Computed values

- Sc2Te3 [C2/m]: optB86b-vdW volume per atom 29 Å³ per atom; vs experiment: Sc2Te3 (Fddd): volume = 29.41 Å³/atom (298 K, diffraction)
- Mg6ZnC3 [Ia-3]: DFT-r2SCAN theoretical density 2.54 g cm⁻³, energy above the lowest-energy combination of other phases 474 meV/atom, cohesive energy E_c 3.01 eV/atom, density of states at the Fermi energy 0.10 per eV per atom
- In3SnO6 [Cmc21]: DFT-r2SCAN E_form -1.6 eV/atom
- ScTaMn3Co [P213]: DFT-r2SCAN net magnetization 1.3 μB per atom
- Ca3Sc4O8 [Cmcm]: r2SCAN, from the optical spectrum plasma frequency ω_p of the free electrons 2.86 eV
- SiPF7 [P1]: the Bethe-Salpeter equation for an X-ray absorption spectrum (on r2SCAN's bands) X-ray absorption cross section at the first maximum of the phosphorus K edge from the Bethe–Salpeter equation 1.26 Mb
- Ta6Mo2FeBe3(01-14) surface [P-3m1]: DFT-r2SCAN workfunction 4.6 eV
- Te7S2 [C2]: r2SCAN+rVV10 G-modulus 13 GPa, Young's modulus E 34 GPa
- ZnGeF6 [R-3]: DFT-r2SCAN net magnetization 0.0 μB per atom
- YHf3O3N3 [R-3]: DFT-r2SCAN net magnetization 0.0 μB per atom
- PtCu6 [R-3m], (21-37) surface: DFT-r2SCAN workfunction 4.8 eV
- KBeAs [P63/mmc]: r2SCAN+rVV10 E_form -0.5 eV/atom
- Sc2Rh4InAl [P4/mmm]: DFT-PBEsol calculated band gap 0.0 eV
- Tl2Hg2ZnS4 [C2/c]: r2SCAN+rVV10 volume per atom 24 Å³ per atom
- WSe2(10-14) surface [P-6m2]: r2SCAN+rVV10 (remark: may be polar) surface energy 1.2 J/m²
- Mg3Ta6O11 [P-3m1], temperature: 300: Boltzmann equation in the hybrid HSE06 average lattice thermal conductivity at 300 K (HSE06) 18.1 W/(m K), HSE06 Boltzmann-transport lattice thermal conductivity κ_l along the poorest-conducting direction at 300 K 15.00 W/(m K), max-to-min anisotropy ratio of the phonon thermal conductivity at 300 K from HSE06 BTE calculations 1.31, mean ratio of phonon linewidth to phonon frequency at 300 K from the Boltzmann equation with HSE06 force constants 0.86 %, proportion of lattice thermal conductivity due to interband phonon tunnelling at 300 K (Boltzmann transport, HSE06) 1.39 %
- Ti5C4H [I4/m], spin-orbit: if heavy: isotropic Eliashberg theory in r2SCAN T_c from the isotropic Eliashberg equations using r2SCAN with any SOC correction applied 1.0 K
- Cu3ZnRe6AsTe3S7 [R3c]: DFT-r2SCAN bulk modulus 43 GPa
- Hg2PoTe [Cmmm]: r2SCAN+rVV10 E_form 0.0 eV/atom
- Bi6MoO12 [R-3]: HSE06, with r2SCAN's spin-orbit correction calculated band gap energy E_g of the photodiode material 2.49 eV
- AgGaAl [P3m1]: DFT-r2SCAN calculated band gap 0.0 eV
- FeAsSe [P21/c]: r2SCAN+rVV10 with the gap of HSE06, with independent particles k_film(365 nm) 2.22, thin-film refractive index (n) at λ = 365 nm 4.90
- BaLaScZrO6 [P21]: DFT-r2SCAN ε_inf 4.54, lowest zone-center optical phonon frequency 87 cm-1, max. Gamma-point phonon frequency (incl. LO/TO splitting) 738 cm-1, average polar-mode frequency ⟨ω⟩ 163 cm-1
- FeCoPt [I4mm]: DFT-r2SCAN E_form -0.2 eV/atom